First-principles data

## CsCl-type YZn, biaxially strained by -2% in the (001) plane
SevenNet-0 (machine-learned potential) results
volume per atom: 22.5 Å^3/atom
observed: unstrained YZn (Pm-3m): volume = 22.56 Å³/atom (diffraction)

## zinc-blende aluminium phosphide, biaxially strained by +1% in the (001) plane
r2SCAN results
volume per atom: 20.7 Å^3/atom

## NaN3 (C2/m)
vdW-DF-C09 results
volume per atom: 13.8 Å^3/atom

## B2 nickel monoaluminide (No. 221)
PBE results
volume per atom: 12.1 Å^3/atom
observed: volume = 11.96 Å³/atom (diffraction)

## kotulskite (PdTe) (P63/mmc), -3.6% uniaxial strain along [0001]
optB88-vdW results
volume per atom: 22.5 Å^3/atom
observed: unstrained PdTe (P63/mmc): volume = 21.17 Å³/atom (diffraction)

## CaAlSiH (P3m1)
LDA results
volume per atom: 16.2 Å^3/atom

## hexagonal close-packed titanium, biaxially strained by +3% in the (0001) plane
PET-OMat-S (machine-learned potential) results
volume per atom: 18.1 Å^3/atom
observed: unstrained Ti (P63/mmc): volume = 17.66 Å³/atom (diffraction)

## ZnAl (Fd-3m)
PET-OMat-S (machine-learned potential) results
volume per atom: 16.5 Å^3/atom

## Mo2GeSi3 (P4mm)
PET-MAD-S 1.6 (machine-learned potential) results
volume per atom: 13.7 Å^3/atom

## Mg4AgAu3 (Im-3m)
PBE results
volume per atom: 18.1 Å^3/atom

## infinite-layer CaCuO2, 20 GPa
PBE+D3 results
volume per atom: 10.3 Å^3/atom

## barium magnesium tungsten selenide (Ba2MgWSe6) (No. 225)
PET-MAD-S 1.6 (machine-learned potential) results
volume per atom: 26.5 Å^3/atom

## gallium aluminum arsenide (GaAl2As3) (No. 119)
r2SCAN results
volume per atom: 22.8 Å^3/atom

## Mo2AsP (No. 187)
PBEsol results
volume per atom: 14.9 Å^3/atom

## intermetallic SrSn (No. 63)
LAK results
volume per atom: 36.3 Å^3/atom
observed: volume = 33.92 Å³/atom (diffraction)

## shandite-type Ni3Sn2S2 (No. 166), uniaxial strain ∥ [0001]: -2.4%
PBEsol results
volume per atom: 15.7 Å^3/atom
observed: unstrained Ni3Sn2S2 (R-3m): volume = 16.19 Å³/atom (diffraction)